Simulation summary

Task: estimate the OFR2 result for a neutral Ta vacancy (16-fold site) in Ta4Cr9 [R-3m] (52-atom cell).
Answer: near-Fermi-level density of states (DOS, window half-width ≈ 0.4 eV) 0.911 states/eV per atom

Q: What does r2SCAN give for a Si-on-Ge substitution (SiGe) (next to 3 Ge, 2 Ni, 2 Pd and 2 Zr) in monoclinic Zr2PdNiGe4 [#6] (sublattice concentration 1/16)?
A: The unit cell dimension a is 5.510 Å, the unit-cell edge length b is 3.985 Å, the c-axis length is 6.159 Å, the mean distance between the dopant and its 9 nearest neighbours is 2.732 Å and the change in average atomic volume is -0.781 %.

Q: What does r2SCAN give for a Li-on-Mg substitution (LiMg) (site 1 of 3) in rhombohedral Mg3MoO6 [#146] (sublattice concentration 1/21)?
A: The total spin magnetic moment of the cell is 1 Bohr magnetons and the largest single-site spin moment (m_max) is 0.195 Bohr magnetons.

Task: estimate the HSE06 result for a thin (010)-oriented layer of Y3Si (approximately 14 Å thick, with La on the outermost Y sites).
Answer: calculated band gap 0.00 eV

Q: What does HSE06 give for the tetragonal FeCu8 (001) surface [#139] (film 7.1 angstroms in thickness) (remark: not the ground state)?
A: The electron work function is 4.29 eV.

Q: What does r2SCAN+rVV10 give for a neutral Al vacancy (next to 5 Al, 1 Nb, 4 Ni and 4 Ru) in Nb2Ru3Ni3Al4 [P1] (36-atom cell)?
A: The near-Fermi-level density of states (DOS, window half-width ≈ 0.4 eV) is 0.485 states/eV per atom.

Task: estimate the HSE06 result for a neutral missing Pt atom (VPt) (7-fold site) in monoclinic Ba3Pt7Pd2 [#12] (supercell size: 36 atoms).
Answer: near-Fermi-level density of states (DOS, window half-width ≈ 0.4 eV) 0.397 states/eV per atom

Q: What does r2SCAN give for the tetragonal YTaAl (100) surface [#129] (film 4.1 angstroms in thickness)?
A: The average nearest-neighbor distance is 2.756 Å, the slab thickness between the outermost nuclei is 2.005 Å and the minimum distance between any two atoms is 2.666 Å.

Task: estimate the optPBE-vdW result for a Ca-on-Sr substitution (CaSr) in orthorhombic SrGeOSe2 [#19] (sublattice concentration 1/8).
Answer: calculated maximum gap around the Fermi energy 2.420 eV and calculated electronic gap between occupied and empty levels 2.420 eV
When undoped SrGeOSe2 (P212121) is measured, the band gap is 3.16 eV (UV-vis diffuse reflectance).

Task: estimate the SOGGA result for the (110) surface of Y2NiF8 [C2/m] (16.5 Å film).
Answer: magnetic moment per atom 0.18 Bohr magnetons per atom

Task: estimate the r2SCAN result for orthorhombic MoWTl2O8 [#71].
Answer: density 8.566 g cm⁻³, average nearest-neighbor distance 1.971 Å, unit cell dimension a 6.249 Å, unit-cell edge length b 7.055 Å, c-axis length 7.181 Å and average distance from Mo to its 6 nearest neighbors 2.008 Å

Task: estimate the PBEsol+U result for InMnVF6 [P312].
Answer: largest single-site spin moment (m_max) 4.671 Bohr magnetons

Task: estimate the PET-OMAD-S+D3(BJ) (machine-learned potential) result for a neutral missing In atom (VIn) (site 5 of 5) in monoclinic ordered In0.625Al0.375As [#6] (32-atom host supercell, chemical potentials taken from the elemental phases).
Answer: defect formation enthalpy ΔH_f 3.00 eV

Q: What does PBEsol give for Cl substituting for B (next to 2 B) in Mo3NiB3 [Cmcm] (1 in 18)?
A: The near-Fermi-level density of states (DOS, window half-width ≈ 0.4 eV) is 0.449 states/eV per atom.

Task: estimate the RS-DDH result for monoclinic ordered AtBr2.5Cl0.5 [#8].
Answer: calculated band gap 1.48 eV

Q: What does HSE06 give for the (010) surface of K2HgTe2 [C2/m] (14.1 Å film)?
A: The average nearest-neighbor distance is 2.989 Å, the slab thickness between the outermost nuclei is 10.87 Å and the minimum distance between any two atoms is 2.610 Å.

Q: What does PBEsol give for a Nb-on-Sb substitution (NbSb) (site 1 of 2) in monoclinic Y8Sb3Te4 [#12] (sublattice concentration 1/6)?
A: The substitution energy E_sub is 4.57 eV.

Task: estimate the r2SCAN+rVV10 result for a Ni-on-Zn substitution (NiZn) in chalcopyrite ZnGeP2 [#122] (sublattice concentration 1/8).
Answer: substitution energy E_sub 0.80 eV

Task: estimate the r2SCAN result for the (11-20) surface of LuTlPo2 [R-3m] (8.8 Å film).
Answer: IP 4.71 eV

Task: estimate the r2SCAN+D4 result for monoclinic MgZn2InGaO6 [#6].
Answer: cell volume per atom 11.8 Å³ per atom

Task: estimate the r2SCAN+rVV10 result for the tetragonal Cd4FeOSe4 (100) surface [#82] (film 4.5 angstroms in thickness).
Answer: electron affinity 5.20 eV

Q: What does HSE12s give for the (010) surface of Al5P4Sb [Cm] (5.9 Å film)?
A: The electron affinity is 5.01 eV.

Q: What does r2SCAN+rVV10 give for a 2D sheet of monoclinic TaMoReSe6 [#8] (1 ML)?
A: The cleavage energy E_cl is 0.36 J/m^2.

Q: What does mTASK give for the (100) surface of SrMg2Ag4 [I4/mmm] (14.3 Å film)?
A: The near-Fermi-level density of states (DOS, window half-width ≈ 0.2 eV) is 0.359 states/eV per atom.